We ran DFT-r2SCAN on VTiP<sub>2</sub> in Imm2 (ε<sub>biax</sub> = +1.6% in the (010) plane) and found that its volume per atom is 14.7 Å³ per atom.
We ran DFT (LDA) on Fe2CoPd in I4/mmm and found that its magnetic moment is 1.80 μB per atom.
When tantalum mononitride in P6<sub>3</sub>/mmc is calculated with DFT-PBEsol, the calculated density is 15.20 g/cc, the mean NN distance is 2.210 Å, the a-axis length is 2.909 Å, the lattice constant c is 11.62 Å and the mean distance d<sub>avg</sub> of the 6 nearest atoms from the Ta site is 2.221 Å. Experiment gives TaN (phase not stated) a density of 13.7 g/cm³.
We ran DFT (LDA) on Pt<sub>3</sub>HfTe<sub>8</sub> in C2/m and found that its electronic density of states near the Fermi level (within about 0.4 eV) is 0.434 states/eV per atom.
We ran MACE-MPA-0 (machine-learned potential) on WN in F-43m and found that its energy relative to wurtzite is 265.9 meV atom⁻¹.
When orthorhombic tridymite (silicon dioxide) in C222<sub>1</sub> is calculated with PBE+D3(BJ), the volume per atom is 13.4 Å³ per atom. As measured, SiO2 (C2221) has a volume of 15.08 Å³/atom (diffraction).
When FeMoTi<sub>2</sub> in P2/m is calculated with EAM (force field) (remark: doubtful: it relaxed to a cell whose proportions differ from the given one's by over 8%), the lowest ω<sub>opt</sub>(Γ) (< 0 if imaginary) is 71.42 cm⁻¹.
We ran SevenNet-0+D3(BJ) (machine-learned potential) on W<sub>4</sub>Se<sub>5</sub>Te<sub>3</sub> in Cm (ε<sub>biax</sub> = +0.8% in the (100) plane) and found that its volume per atom is 22.3 Å³ per atom.
When NbHfN<sub>2</sub> in P-6m2 is calculated with DFT-PBE, the calculated density is 11.07 g/cc, the mean NN distance is 2.233 Å, the a-axis length is 3.053 Å, the lattice constant c is 5.566 Å and the mean distance d<sub>avg</sub> of the 6 nearest atoms from the Nb site is 2.221 Å.
We ran DFT-PBEsol on In<sub>2</sub>CO in P3m1 and found that its electronic density of states near the Fermi level (within about 0.2 eV) is 0.191 states/eV per atom and its mean carrier speed at the Fermi energy is 4.296 10⁵ m/s.
When magnesia is calculated with DFT (LDA), the volume per atom is 9.0 Å³ per atom. Experiment gives MgO (Fm-3m) a volume of 9.31 Å³/atom (296 K, diffraction).
We ran DFT (LDA) on Ti<sub>3</sub>WO<sub>8</sub> in C2/m (remark: doubtful) and found that its ΔH<sub>f</sub> is -3.30 eV atom⁻¹.